First-principles data

| Crystal | Symmetry | Theory | Formation energy [eV per atom] | experiment |
|---|---|---|---|---|
| tetragonal intermetallic Pd9In | P4/m | PBE | -0.2 | Pd0.9In0.1 (alloy, Fm-3m): formation enthalpy = -22.61 kJ/mol (320 K, liquid-tin solution calorimetry) |
| tetragonal thallium zinc bromide (Tl2ZnBr4) | P42/mcm | r2SCAN+rVV10 | -1.0 | - |
| rhombohedral zinc indium gallium sulfide (ZnInGaS4) | R3m | r2SCAN+rVV10 | -0.8 | - |
| monoclinic Bi3O3(OH)S | C2/m | r2SCAN+rVV10 | -1.2 | - |
| orthorhombic calcium niobium oxynitride | Pmc21 | HSE06 | -2.4 | - |
| rhombohedral palladium telluride (Pd4Te3) | R-3m | r2SCAN+rVV10 | -0.3 | - |
| monoclinic potassium zinc arsenide (K2ZnAs2) | C2/c | HSEsol | -0.4 | - |
| monoclinic P4S3Br2 | Cm | r2SCAN+D4 | -0.2 | - |
| K2Cu9S8 | Immm | r2SCAN | -0.5 | - |
| orthorhombic Ag5AsS4 | Cmc21 | PBE | -0.1 | - |
| monoclinic LiAg2SbS3 | Cc | r2SCAN+rVV10 | -0.4 | - |
| cubic intermetallic CeGa2 | Fd-3m | PBE | -0.5 | CeGa2 (P6/mmm): formation enthalpy = -213.3 kJ/mol (high-temperature direct synthesis calorimetry) |